Crystal; Space group; Method; Remark; Enthalpy of formation [eV/atom]; experiment
Sn3Fe3Cr2; No. 47; r2SCAN meta-GGA; doubtful: it includes the strain energy of another functional's geometry; 0.32; -
Al3In3As4P2; No. 8; PET-OMAD-S (machine-learned potential); -; -0.32; -
AlPdLa; No. 187; r2SCAN meta-GGA; -; -0.76; -
Zn4BeSe3Te2; No. 44; LAK; doubtful: it includes the strain energy of another functional's geometry; -0.71; -
GaAu3Mn; No. 11; HSE06 hybrid DFT; -; -0.27; -
AuAgGeO2; No. 15; WC; doubtful: it includes the strain energy of another functional's geometry; -0.50; -
MnPt2Fe; No. 47; PET-OMat-S (machine-learned potential); not the ground state; -0.28; -
AlFeMnW; No. 216; DFT (PBEsol); -; -0.29; -
NbZrSiGe; No. 47; r2SCAN meta-GGA; -; -0.41; -
L10 PtFe; P4/mmm; LAK; not the ground state; -0.33; formation enthalpy = -45.9 kJ/mol, or -0.238 eV per atom (give or take 0.02)
SnCaSrGeSe4; No. 2; r²SCAN+rVV10; -; -1.26; -
Al5Ni6Si; No. 65; MS-B86bl; doubtful: it includes the strain energy of another functional's geometry; -0.66; -
In12AuPtSr2; No. 139; vdW-DF-C09; -; -0.30; -
Mo2WTaSe8; No. 44; rev-vdW-DF2; -; -0.67; -
HgMg2Zn2STe4; P1; SevenNet-0 (machine-learned potential); -; -0.64; -
Zn3Mg3Se5Te; No. 156; r2SCAN meta-GGA; -; -1.09; -
CrNa3I6; No. 163; DFT (PBEsol); -; -1.05; -
Co3Mn; No. 194; SevenNet-0 (machine-learned potential); doubtful: it relaxed to a cell whose proportions differ from the given one's by over 8%; -0.01; -
AlPt5Nb2; No. 47; PET-OMat-S (machine-learned potential); -; -0.54; -
SnGe2SeTe2; No. 164; PET-MAD-S 1.6 (machine-learned potential); -; -0.11; -
CoFe; No. 166; DFT (PBEsol); -; 0.08; -
Ta6NbZr3Si8; No. 1; DFT (PBEsol); -; -0.82; -
TaSnSTe3; No. 156; r2SCAN meta-GGA; doubtful: it includes the strain energy of another functional's geometry; -0.32; -
ScTi2N; No. 194; rMS-RPBEl; doubtful: it includes the strain energy of another functional's geometry; -0.78; -